First-principles data

RPBE predicts that orthorhombic ZnAl2Se4 in Amm2 (compare: structure) has a band gap in RPBE of 0.86 eV. When ZnAl2Se4 (I-4) is measured, the band gap is 3.52 eV (at 13 K, by optical spectroscopy, on a single crystal).
DFT (PBE) predicts that CuMnO3 in P-1 has a magnetic moment of 0.40 μB/atom.